Computed values

Within PBEsol, AlGaCO (R3m) (at p = 10 GPa) is found to have a lattice constant a of 3.200 Å, a lattice constant c of 15.06 Å, a density of 4.652 g/cm³, a mean distance to the nearest neighbour of 1.900 Å, a shortest distance from C to its first shell of neighbours of 1.889 Å and a longest distance from C to its first shell of neighbours of 1.890 Å.
Within PBE+U, GdFe4As2 (P42/mnm) is found to have a lattice constant a of 7.319 Å and a lattice constant c of 3.837 Å.
GeSiO<sub>4</sub> (Cmmm) (+1.5% uniaxial strain parallel to [100]) was studied in PBEsol, where its lattice constant a equals 6.153 Å, its lattice constant b equals 6.139 Å, its lattice constant c equals 2.771 Å, its density equals 5.227 g/cm³, its mean distance to the nearest neighbour equals 1.817 Å and its shortest distance from Si to its first shell of neighbours equals 1.793 Å.
In experiments on GaSe (P63mc), a = 3.755, c = 31.99 Å (4-layer polytype, crystal structure determination). In experiments on GaSe (hexagonal, layered), the density is 5.03 g/cm³. δ-gallium monoselenide was studied in PBE+D3(BJ), where its lattice constant a equals 3.771 Å, its lattice constant c equals 31.83 Å, its density equals 5.039 g/cm³ and its mean distance to the nearest neighbour equals 2.459 Å.
Within r²SCAN, Sc<sub>4</sub>O<sub>3</sub>S<sub>3</sub> (P2/m) (at p = 12 GPa) is found to have a lattice constant a of 6.010 Å, a lattice constant b of 3.276 Å, a lattice constant c of 7.350 Å, a density of 3.782 g/cm³, a mean distance to the nearest neighbour of 2.202 Å and a shortest distance from O to its first shell of neighbours of 2.059 Å.
Within PBE+U, Eu4PtGa12 (Im-3m) is found to have a lattice constant a of 8.905 Å.
SnWO<sub>5</sub> (Pm) was studied in PBEsol, where its lattice constant a equals 3.794 Å, its lattice constant b equals 3.778 Å, its lattice constant c equals 6.730 Å, its density equals 6.650 g/cm³, its mean distance to the nearest neighbour equals 1.898 Å and its β of the conventional cell equals 98.02 °.
Within r²SCAN, Ba2ScTaO6 (Pmm2) (+3% uniaxial strain along [100]) is found to have a lattice constant a of 4.227 Å, a lattice constant b of 8.272 Å, a lattice constant c of 4.094 Å, a density of 6.920 g/cm³, a mean distance to the nearest neighbour of 2.166 Å and a shortest distance from Ba to its first shell of neighbours of 2.780 Å.
Within PBE, YNdO<sub>3</sub> (P3m1) (at p = 8 GPa) is found to have a lattice constant a of 3.693 Å, a lattice constant c of 5.817 Å, a density of 6.795 g/cm³, a mean distance to the nearest neighbour of 2.291 Å, a shortest distance from Y to its first shell of neighbours of 2.198 Å and a longest distance from Y to its first shell of neighbours of 2.250 Å.
NbOS (Cmmm) (at p = 6 GPa) was studied in PBE, where its lattice constant a equals 6.697 Å, its lattice constant b equals 8.519 Å, its lattice constant c equals 3.175 Å, its density equals 5.169 g/cm³, its mean distance to the nearest neighbour equals 2.170 Å and its shortest distance from O to its first shell of neighbours equals 2.034 Å.
TiReS<sub>4</sub> (P-6m2) (at p = 6 GPa) was studied in rev-vdW-DF2, where its lattice constant a equals 3.229 Å, its lattice constant c equals 10.70 Å, its density equals 6.230 g/cm³, its mean distance to the nearest neighbour equals 2.393 Å, its shortest distance from Ti to its first shell of neighbours equals 2.396 Å and its longest distance from Ti to its first shell of neighbours equals 2.396 Å.
Within LDA, MnFe<sub>2</sub> (P-3m1) is found to have a lattice constant a of 2.401 Å, a lattice constant c of 5.877 Å, a density of 9.432 g/cm³ and a mean distance to the nearest neighbour of 2.396 Å.
La2AuAgAl6 (P4mm) (+1% uniaxial strain along [010]) was studied in PBEsol, where its lattice constant a equals 4.358 Å, its lattice constant c equals 10.90 Å, its density equals 5.974 g/cm³, its mean distance to the nearest neighbour equals 2.669 Å, its shortest distance from Al to its first shell of neighbours equals 2.489 Å and its longest distance from Al to its first shell of neighbours equals 2.707 Å.
Within r²SCAN, TiVSi2 (Pmm2) (+1.2% biaxial strain in the (010) plane) is found to have a lattice constant a of 3.480 Å, a lattice constant b of 7.388 Å, a lattice constant c of 8.573 Å, a density of 4.670 g/cm³, a mean distance to the nearest neighbour of 2.525 Å and a shortest distance from V to its first shell of neighbours of 2.495 Å.
When Sb2O3 (Pccn) is measured, a = 4.9, b = 12.449, c = 5.41 Å (diffraction, on the paper's own axes). Within PBEsol, Sb2O3 (Pccn) (remark: doubtful) is found to have a lattice constant a of 4.908 Å and a lattice constant b of 12.32 Å.
Ru2Ir5Co5 (P3m1) (-2.25% biaxial strain in the (0001) plane) was studied in PBEsol, where its lattice constant a equals 2.597 Å, its lattice constant c equals 25.11 Å, its density equals 16.50 g/cm³, its mean distance to the nearest neighbour equals 2.524 Å, its shortest distance from Ir to its first shell of neighbours equals 2.556 Å and its longest distance from Ir to its first shell of neighbours equals 2.731 Å.